PdH (Fm-3m): theory against experiment

Superconducting temperature
- calculated, isotropic Eliashberg theory in PBEsol: 36.6 K
- calculated, anisotropic Eliashberg theory in PBEsol: 37.9 K
- experiment: 9 K (NaCl type, approximate value)
- experiment: 8.8 K
- experiment: 9.1 K

Bulk modulus
- calculated, PBE0: 188 GPa
- calculated, PBE: 175 GPa
- calculated, HSEsol: 209 GPa
- calculated, OFR2: 197 GPa
- calculated, HSE06: 188 GPa
- calculated, LDA: 220 GPa
- calculated, RPBE: 159 GPa
- calculated, r2SCAN: 188 GPa
- calculated, BEEF-vdW: 158 GPa
- calculated, r2SCAN+D4: 202 GPa
- calculated, PBEsol: 203 GPa
- calculated, optB86b-vdW: 187 GPa
- calculated, revTPSS: 201 GPa
- calculated, LAK: 150 GPa
- experiment: 130 GPa (298 K, DAC XRD compression)
- experiment: 187 GPa (polycrystal, X-ray diffraction in a diamond anvil cell)

Volume
- calculated, LDA: 8.24 Å³/atom
- calculated, optB86b-vdW: 8.65 Å³/atom
- calculated, PBEsol: 8.44 Å³/atom
- calculated, PBE: 8.82 Å³/atom
- calculated, PBE+D3: 8.48 Å³/atom
- calculated, r2SCAN: 8.62 Å³/atom
- calculated, vdW-DF3-opt2: 8.65 Å³/atom
- calculated, OFR2: 8.5 Å³/atom
- calculated, HSE06: 8.56 Å³/atom
- calculated, vdW-DF-cx: 8.51 Å³/atom
- calculated, vdW-DF2: 9.77 Å³/atom
- calculated, rev-vdW-DF2: 8.67 Å³/atom
- calculated, r2SCAN+D3: 8.47 Å³/atom
- calculated, PBE0: 8.57 Å³/atom
- experiment: 8.52 Å³/atom (diffraction)